Calculated properties

| Compound | Symmetry | Case | Functional | Result | experiment |
|---|---|---|---|---|---|
| NaSnP | P63mc | Bi substituting for Sn, 1 in 8 | PBE | calculated maximum bandgap in the neighbourhood of the Fermi energy 0.316 eV; calculated ε(lowest unoccupied) − ε(highest occupied) 0.000 eV | undoped NaSnP (P63mc): optical gap = 0.95 eV (from a Tauc plot for an indirect gap, at an unstated temperature, by diffuse reflectance) |
| (100) VNbO4 surface | I-4m2 | d_slab = 3.9 Å | PBEsol | net magnetization 0.28 μB per atom | - |
| Si3Ge2Sn | Imm2 | neutral silicon-site vacancy (site 3 of 3), 30-atom supercell | r²SCAN | calculated ε(lowest unoccupied) − ε(highest occupied) 0.000 eV | - |
| ordered In1.5Al0.5O3 | Cm | - | HSE06@PBE | calculated energy gap 2.65 eV | - |